| formula | space group | system | method | V/N [Å3/atom] | lab value |
|---|---|---|---|---|---|
| C16H8N2 | P-1 | at 2 GPa | HSE06+D3 | 9 | C16H8N2 (P-1) at ambient pressure: volume 10.38 Å³/atom (103 K, diffraction) |
| orthorhombic TiPdGe | Pnma, no. 62 | biaxial ε_∥ = -0.5%, (100) plane | DFT-PBEsol | 15 | unstrained TiPdGe (P-62m): volume 15.52 Å³/atom (293 K, diffraction) |